Task: estimate the GW (G₀W₀@r2SCAN) result for anti-K2NiF4-type Ca$_4$As$_2$O.
Answer: computed smallest direct gap 2.799 eV

Q: What does HSE06 give for In2Ga2AlAs5 (Imm2)?
A: The computed smallest direct gap is 1.078 eV and the hole mass (harmonic mean over directions) is 0.142 m_e.

Q: What does HISS give for MgTiF6 (Fm-3m)?
A: The computed smallest direct gap is 7.887 eV.

Q: What does PBEsol give for tetragonal ordered BeSe$_{0.25}$Te$_{0.75}$ (P$\bar{4}$m2, no. 115)?
A: The computed smallest direct gap is 1.733 eV.

Experimentally, Na3Sb (α, P63/mmc) at ambient pressure has a band gap of 1.1 eV.
Q: What does TPSSh give for hexagonal Na$_3$Sb (under 8 GPa pressure)?
A: The computed smallest direct gap is 1.749 eV.

Q: What does HSE06 give for monoclinic Cd$_2$ZnO$_3$ (Cc, no. 9)?
A: The computed smallest direct gap is 1.264 eV.

In experiments on unstrained Al4SiC4 (hexagonal wurtzite-type Al4SiC4, P63mc), the smallest direct gap is 3.2 eV (phase modulated spectroscopic ellipsometry).
Q: What does HSE06 give for hexagonal Al$_4$SiC$_4$ (ε$_{biax}$ = -0.75% in the (0001) plane)?
A: The computed smallest direct gap is 2.676 eV, the energy relative to the unstrained cell is 1.976 meV/atom and the mean in-plane stress, positive in tension is -3.839 GPa.

Q: What does mBEEF give for Cd₄SSeTe₂ (R3m) (biaxially strained by +1% in the (0001) plane)?
A: The computed smallest direct gap is 0.686 eV.

Task: estimate the PBEsol+D3 result for Cd4MgS4Se (R3m) (+2.4% biaxial strain in the (11-20) plane).
Answer: computed smallest direct gap 0.757 eV

Q: What does HISS give for orthorhombic Sr$_6$Cu$_2$AuBi$_3$ (Immm, no. 71) (lattice fixed to that of Ca$_6$Cu$_2$AuBi$_3$)?
A: The computed smallest direct gap is 0.574 eV.

Task: estimate the r2SCAN0 result for orthorhombic AlBiO$_4$ (Cmmm, no. 65).
Answer: computed smallest direct gap 2.438 eV

Q: What does HSE06 give for rhombohedral Mg$_2$Ga$_3$AlO$_8$ (R3m, no. 160) (ε$_{biax}$ = -2.25% in the (0001) plane)?
A: The computed smallest direct gap is 5.180 eV.

Task: estimate the AK13 result for Hg2SSe (P63mc).
Answer: computed smallest direct gap 0.155 eV

When GaSe (P63mc) is measured, the band gap is 3.5 eV (film, 1 layer, 77 K, scanning tunnelling spectroscopy).
Q: What does SCAN give for δ-GaSe (P63mc) (-1% uniaxial strain along [11-20])?
A: The computed smallest direct gap is 1.463 eV.

Task: estimate the PBE0 result for rhombohedral Mg$_2$Zn$_3$SSe$_4$ (R3m, no. 160) (ε$_{biax}$ = +1.6% in the (10$\bar{1}$0) plane, all other strains zero).
Answer: computed smallest direct gap 3.107 eV, energy relative to the unstrained cell 5.040 meV/atom and mean in-plane stress, positive in tension 2.063 GPa

Task: estimate the HSE06 result for trigonal RaMgPH (P3m1, no. 156) (ε$_{biax}$ = +0.5% in the (0001) plane).
Answer: computed smallest direct gap 3.038 eV, energy relative to the unstrained cell 0.339 meV/atom and mean in-plane stress, positive in tension 0.557 GPa

Q: What does HSE06 give for tetragonal AgCuHgGeTe$_4$ (I$\bar{4}$, no. 82)?
A: The computed smallest direct gap is 0.272 eV.

As measured, BN (hexagonal (layered), P63/mmc) has a smallest direct gap of 6.42 eV (film, 300 K, photocurrent excitation spectroscopy).
Task: estimate the MS2 result for hexagonal BN (+3% [0001]/[1$\bar{1}$00] shear strain).
Answer: computed smallest direct gap 5.013 eV

Q: What does HSE06 give for trigonal Ga$_5$AlP$_5$As (P3m1, no. 156)?
A: The computed smallest direct gap is 2.046 eV.

Task: estimate the HSE06 result for AuKBaF₆ (No. 5) (using the BaAgAuF₆ cell parameters) (remark: doubtful: this method may have relaxed the cell to another structure than the given one).
Answer: computed smallest direct gap 3.595 eV

Task: estimate the r²SCAN result for orthorhombic MgCd$_2$Zn$_2$S$_5$ (Imm2, no. 44) (ε$_{biax}$ = -1% in the (001) plane).
Answer: computed smallest direct gap 2.169 eV

Task: estimate the optB86b-vdW result for wolframite InTaO4 (P2/c).
Answer: computed smallest direct gap 3.893 eV

Q: What does HSE06 give for tetragonal Al$_2$Te$_5$ (I4/m, no. 87) (lattice fixed to that of In$_2$Te$_5$)?
A: The computed smallest direct gap is 1.961 eV.

Task: estimate the vdW-DF-cx result for GaAl2P3 (P3m1) (-3.6% biaxial strain in the (0001) plane).
Answer: computed smallest direct gap 2.348 eV